DFT results

Within r²SCAN, Pd2PtCu [Cmmm] is found to have a volume of 14.3 Å³ per atom.
Ba2MnSbO6 [R-3m, rhombohedral] was studied in PBE+U, where its volume equals 15.1 Å³ per atom.
Fe2P-type Ni2P was studied in r²SCAN, where its volume equals 10.9 Å³ per atom. Experimentally, Ni2P (P-62m) has a volume of 11.17 Å³/atom (diffraction).
Within r²SCAN, LaVSb3 [Pbcm, orthorhombic] is found to have a volume of 26.3 Å³ per atom.